DFT results

Crystal & Space group & System & Method & Remark & Result & experiment \\
\hline
InSi2TaO8 & I-4m2 & - & SevenNet-0 (machine-learned potential) & - & min. optical phonon freq. at Γ (imag. as negative) 123.3 cm^-1 & - \\
CaCl2-type PtO$_{2}$ & - & - & DFT-PBE & - & heat of formation -0.47 eV/atom & PtO2 (phase not stated): formation enthalpy -134 kJ/mol (298 K) \\
Ge2SSe & - & sheet, -1% biaxial strain in its plane & DFT-PBE & - & average nearest-neighbor distance 2.474 Å; thickness between the outermost atoms 2.648 Å; shortest Se–neighbor distance in the first coordination shell 2.551 Å; maximum first-shell Se–neighbour separation r$_{max}$ 2.618 Å & - \\
indium gallium aluminum nitride (In$_{3}$Ga$_{2}$AlN$_{6}$) & P3m1 & - & DFT-PBEsol & - & average volume per atom 13.2 Å³ per atom & - \\
intermetallic PtCuAl & P3m1 & at 9 GPa & DFT-r2SCAN & without LO-TO splitting & top zone-centre optical mode 381 cm^-1 & - \\
rutile GeO$_{2}$ & P4$_{2}$/mnm & (001)-plane biaxial strain: +0.8% & DFT-r2SCAN & - & min. optical phonon freq. at Γ (imag. as negative) 170.2 cm^-1 & - \\
B1 ZnO & - & - & PBE0@PBE & - & calculated E$_{g}$ 3.15 eV & ZnO (phase not stated): band gap 3.37 eV (intrinsic ZnO) \\
Mg3ZnSn2O8 & R-3m & - & PBEsol+D3(BJ) & - & conduction-band effective mass 0.24 m_e & - \\
NaTaSO$_{2}$ & P4/mmm & (110)-plane biaxial strain: -2% & DFT (LDA) & - & ε$_{zz}$ (z normal to the (110) plane) 1.374 % & - \\
Li2AgCl3 & Immm & - & MACE-MPA-0+D3(BJ) (machine-learned potential) & - & bulk elastic modulus 42 GPa & - \\
MoVS$_{2}$Te$_{2}$ & P3m1 & uniaxial ε_[1$\bar{1}$00] = +1.5%, ε$_{⊥}$ = 0 & PBE+D3(BJ) & - & average nearest-neighbor distance 2.487 Å; shortest S–neighbor distance in the first coordination shell 2.335 Å; maximum first-shell S–neighbour separation r$_{max}$ 2.431 Å & - \\
InBGaAl$_{2}$P$_{5}$ & R3m & - & HSEsol & - & calculated lowest direct bandgap 0.882 eV & - \\
intermetallic VSn$_{2}$ & P6$_{4}$22 & - & DFT-PBEsol & - & DOS within ~0.2 eV of E$_{F}$ 0.710 states/eV per atom; DOS spin polarization near E$_{F}$ 29.49 %; largest on-site spin moment 0.507 μB & - \\
lithium silver fluoride (Li$_{2}$Ag$_{3}$F$_{6}$) & C2/m & constrained to the Li$_{2}$Cu$_{3}$F$_{6}$ lattice & DFT-PBE & - & average nearest-neighbor distance 1.958 Å; average distance from the Ag site to its first coordination shell 2.216 Å & - \\
Sr$_{2}$NiTeO$_{6}$ & I4/m & - & r2SCAN+rVV10 & not the ground state & calculated E$_{g}$ 1.84 eV & Sr2NiTeO6 (C2/m): band gap 3.97 eV (powder, diffuse reflectance) \\
ZrHf$_{2}$S$_{4}$Se$_{2}$ & P3m1 & - & PBE+D3(BJ) & - & density ρ 6.021 g/cm³; average nearest-neighbor distance 2.574 Å; lattice constant a 3.650 Å; unit-cell edge length c 17.55 Å; mean Hf-site bond distance (CN = 6) 2.577 Å & - \\
PbNbAsO$_{6}$ & P312 & - & MACE-MPA-0 (machine-learned potential) & - & heat of formation -1.92 eV/atom & - \\
tungsten molybdenum nitride (W$_{3}$Mo$_{5}$N$_{8}$) & P$\bar{6}$m2 & (0001)-plane biaxial strain: -2.25% & DFT-r2SCAN & - & lattice constant a 2.783 Å; unit-cell edge length c 23.28 Å; density ρ 12.16 g/cm³; average nearest-neighbor distance 2.143 Å; shortest Mo–neighbor distance in the first coordination shell 2.120 Å; maximum first-shell Mo–neighbour separation r$_{max}$ 2.203 Å & - \\
NbTa2Ge2Si4 & C2 & - & DFT-r2SCAN & doubtful: it includes the strain energy of another functional's geometry & heat of formation -0.37 eV/atom & - \\
CdI2-type HfS$_{2}$ & - & -2% strain applied along the [1$\bar{1}$00] axis & HSE06@PBE & - & calculated lowest direct bandgap 2.740 eV & - \\
zinc indium sulfide (ZnIn$_{2}$S$_{4}$) & - & 2D sheet & DFT (LDA) & doubtful & electron work function 6.67 eV & - \\
Sb$_{4}$Se$_{3}$SI$_{4}$ & Pm & - & PET-OMAD-S+D3(BJ) (machine-learned potential) & - & average volume per atom 27.7 Å³ per atom & - \\
Na & Im-3m & - & DFT-PBEsol & - & elastic modulus C$_{44}$ 6.37 GPa; VRH Poisson's ratio 0.341 & C44 4 GPa (single crystal), Poisson's ratio 0.32 (polycrystal) \\
CdZnPbGeO$_{6}$ & R3 & constrained to the CdZnSnGeO$_{6}$ lattice & DFT-PBEsol & doubtful & harmonic average of the effective mass of holes over crystal directions 1.690 m_e & - \\